Simulation summary

Task: estimate the r2SCAN result for CN4Ta4V (P3m1).
Answer: mean density of states in a window of roughly ±0.2 eV centred on EF 0.329 states/eV per atom

Task: estimate the HSE06 result for Ti3Ag (Pm-3n).
Answer: mean density of states in a window of roughly ±0.4 eV centred on EF 0.742 states/eV per atom and highest phonon frequency at q = 0 for the cell used in the calculation 309.2 1/cm

Task: estimate the HSE06 result for AlInN4Sc2 (P3m1).
Answer: calculated direct band gap 2.765 eV

Q: What does r2SCAN give for CsLiHfBr4Cl2 (C2)?
A: The Hf-site bond length averaged over the 6 nearest neighbours is 2.565 Å.

Task: estimate the HSE06 result for Al3CuRu2 (Cmmm).
Answer: elastic-constant Debye temperature TD 556.9 K

Q: What does HSE06 give for Mo5Sc (C2/m) (+1.5% isotropic strain within the (001) plane)?
A: The calculated band gap is 0.00 eV.

Q: What does PBEsol give for NPtV3 (Pmmm)?
A: The bulk modulus B is 255 GPa.

Q: What does rev-vdW-DF2 give for RhSi3Sr (I4mm)?
A: The ΔEf is -0.61 eV atom⁻¹.

Q: What does MS1 give for ordered Mo0.5W0.5N2 (Pmm2)?
A: The enthalpy of mixing ΔH_mix from the P-6m2 end members MoN2 and WN2 is -2.295 meV atom⁻¹.

Q: What does PBEsol give for CaZr2SO8 (Cmmm)?
A: The vt (polycrystal) is 4.422 km/s and the elastic-constant Debye temperature TD is 654.3 K.

Q: What does PBEsol give for LaPRh (I4_1md) (-2.4% uniaxial deformation along [110])?
A: The cell volume per atom is 19.7 Å³ per atom.

Q: What does r2SCAN+rVV10 give for AlCo2Si2 (P-3m1)?
A: The cell volume per atom is 12.0 Å³ per atom.

Task: estimate the PBEsol result for BaO3Pd (P6_3mc) (remark: without LO-TO splitting).
Answer: highest phonon wavenumber at q = 0 (without LO–TO splitting) 600 1/cm

Task: estimate the HLE16 result for CaMg5N4 (C2).
Answer: CBM effective mass 0.23 m_0

Task: estimate the rVV10 result for HfZrS2Te2 (P-3m1).
Answer: cell volume per atom 26.8 Å³ per atom

Q: What does PBEsol give for Al2As3BiIn2 (Amm2)?
A: The bulk modulus B is 55 GPa.

Q: What does rVV10+SOC give for Ga3InPSb3 (P3m1) (+1% uniaxial deformation along [0001])?
A: The strain-induced change in total energy is 0.846 meV atom⁻¹ and the uniaxial stress (+ tensile, − compressive) is 0.912 GPa.

Q: What does r2SCAN give for Cs2SeI4 (I4/mmm) (+3% biaxial strain in the (001) plane) (remark: without LO-TO splitting)?
A: The highest phonon wavenumber at q = 0 (without LO–TO splitting) is 136 1/cm.

Q: What does PBEsol give for wurtzite beryllium monosulfide (remark: without LO-TO splitting)?
A: The highest phonon wavenumber at q = 0 (without LO–TO splitting) is 610 1/cm.

Task: estimate the LDA result for AgBaSSe2Y (Cmcm).
Answer: calculated band gap 1.26 eV

Task: estimate the GW (G0W0 from HSE06) result for InTaO4 (I41/a).
Answer: calculated band gap 4.41 eV

Task: estimate the r2SCAN result for BeCdHgS3 (Cm) (remark: without LO-TO splitting).
Answer: highest phonon wavenumber at q = 0 (without LO–TO splitting) 538 1/cm

Q: What does PBEsol give for hexagonal iron monogermanide (P6/mmm) (biaxially strained by +3% in the (10-10) plane, cell otherwise fixed) (remark: without LO-TO splitting)?
A: The highest phonon wavenumber at q = 0 (without LO–TO splitting) is 305 1/cm.
As measured, unstrained FeGe (cubic B20, P213) has a highest zone-centre phonon of 290 cm⁻¹ (single crystal, far-infrared reflectivity).

Q: What does PBEsol give for AgCa2GaTe4 (I-42m)?
A: The minimum optical phonon frequency ω_min at the Γ point (imaginary modes negative) is 25.35 1/cm.

Task: estimate the r2SCAN result for Rh7Sn (Fm-3m).
Answer: electron-phonon interaction constant lambda 0.381 and 300 K electron mean free path 6.206 nm

Q: What does PET-OMat-S (machine-learned potential) give for CrF6Ta (Fm-3m)?
A: The minimum optical phonon frequency ω_min at the Γ point (imaginary modes negative) is -67.85 1/cm.

Task: estimate the PET-OMat-S+D3(BJ) (machine-learned potential) result for AlSb (F-43m) (+2% biaxial strain in the (111) plane, other dimensions held).
Answer: strain-induced change in total energy 9.270 meV atom⁻¹ and direction-averaged in-plane stress σip (positive for tension) 2.435 GPa

Task: estimate the r2SCAN result for HfN4TaV2 (Pmm2).
Answer: ρ(300 K) 51.6 μΩ·cm

Q: What does optPBE-vdW give for HfNbSe4 (P2/m)?
A: The calculated band gap is 0.00 eV.

Task: estimate the GFN1-xTB (tight binding) result for GeSi2 (P3m1) (-1.2% uniaxial deformation along [0001]).
Answer: strain-induced change in total energy 1.341 meV atom⁻¹ and uniaxial stress (+ tensile, − compressive) -1.570 GPa

Task: estimate the r2SCAN result for MoNi2Si2 (P4/mbm).
Answer: cell volume per atom 11.8 Å³ per atom

Task: estimate the r2SCAN+rVV10 result for SnHfS2Se2 (P3m1).
Answer: minimum optical phonon frequency ω_min at the Γ point (imaginary modes negative) 13.96 1/cm